Task: estimate the r²SCAN result for rock-salt potassium chloride [Fm-3m, no. 225].
Answer: formation energy -2.24 eV/atom
Measurements on KCl (Fm-3m) find a formation enthalpy of -435.9 kJ/mol (sylvite, 298 K).

Q: What does r2SCAN+rVV10 give for Y₂Ba₉Si₆O₂₄ [R-3, no. 148]?
A: The formation energy is -3.39 eV/atom.

Task: estimate the r²SCAN result for Ba₂SiTe₄ [P2₁/m, no. 11].
Answer: formation energy -1.29 eV/atom

Task: estimate the r²SCAN result for double perovskite OsInCa₂O₆.
Answer: formation energy -2.25 eV/atom

Q: What does r²SCAN give for zinc-blende ZnTe (spin-restricted)?
A: The formation energy is -0.57 eV/atom.
Experiment gives ZnTe (zincblende (B3), F-43m) a formation enthalpy of -120 kJ/mol (298 K).

Q: What does r²SCAN give for Ti₃GeN₂ [P6₃/mmc, no. 194]?
A: The formation energy is -1.50 eV/atom.

Q: What does r²SCAN give for CaTi2SnO6 [Amm2]?
A: The formation energy is -2.97 eV/atom.

Q: What does r2SCAN+rVV10 give for Cu(CO₃)(OH) [P6₃/m, no. 176]?
A: The formation energy is -1.00 eV/atom.

Task: estimate the HSE06+D3 result for AlSbSe₃ [Pmc2₁, no. 26].
Answer: formation energy -0.60 eV/atom

Task: estimate the r²SCAN result for α-Cu₄BaS₃.
Answer: formation energy -0.79 eV/atom

Task: estimate the r²SCAN result for BaRhSn [P21/c].
Answer: formation energy -0.67 eV/atom

Q: What does r²SCAN give for Ba2Sr2As2O [I4/mmm]?
A: The formation energy is -1.88 eV/atom.

Task: estimate the r²SCAN result for beta-carbon nitride.
Answer: formation energy 0.52 eV/atom

Q: What does r²SCAN give for ZrTa3N6 [P21/m]?
A: The formation energy is -1.38 eV/atom.

Task: estimate the r²SCAN result for Fe3Ge [Pm-3m].
Answer: formation energy -0.08 eV/atom

Task: estimate the optB86b-vdW result for Pd2Te3 [R-3m].
Answer: formation energy -0.32 eV/atom

Q: What does r2SCAN+rVV10 give for GaMgF₅ [C2/c, no. 15]?
A: The formation energy is -3.27 eV/atom.

Task: estimate the r²SCAN result for BeTe [F-43m].
Answer: formation energy -0.47 eV/atom

Task: estimate the r2SCAN+U+rVV10 result for CaV4O9 [P4/n].
Answer: formation energy -2.64 eV/atom

Q: What does r²SCAN give for IrNi₂Sc₃ [P-3m1, no. 164]?
A: The formation energy is -0.70 eV/atom.

Task: estimate the r2SCAN+rVV10 result for AgCrSe₂ (silver chromium diselenide) [R3m, no. 160].
Answer: formation energy -0.57 eV/atom

Q: What does r²SCAN give for Mg₆Ge₂Si [Immm, no. 71]?
A: The formation energy is -0.31 eV/atom.

Q: What does r²SCAN give for BiF₃ (bismuth fluoride) [Pnma, no. 62]?
A: The formation energy is -2.61 eV/atom.
When it is measured, the formation enthalpy is -899.6 kJ/mol (solution calorimetry).

Task: estimate the r²SCAN result for Au₄ScCa₃ [Im-3m, no. 229].
Answer: formation energy -0.80 eV/atom